Calculated properties

compound & method & remark & highest-frequency Γ mode without LO–TO splitting [cm-1] & experiment \\
\hline
CdTe (cadmium telluride) & optB88-vdW & without LO-TO splitting & 135 & highest zone-centre phonon 141 cm⁻¹ (Raman scattering) \\